DFT results

Calculations on ZnNi2O4 in Fd-3m with DFT (PBEsol) yield a volume of 9.7 Å³/atom.
Calculations on zinc-blende cadmium sulfide with DFT (PBEsol) yield a volume of 24.8 Å³/atom. In experiments on it, the volume is 24.81 Å³/atom (diffraction).
With DFT (PBE), we obtain for L12 Cu3Au in Pm-3m a volume of 13.7 Å³/atom. When it is measured, the volume is 13.08 Å³/atom (diffraction).
With DFT (PBE), we obtain for fcc lanthanum a volume of 36.8 Å³/atom. In experiments on it, the volume is 37.30 Å³/atom (diffraction).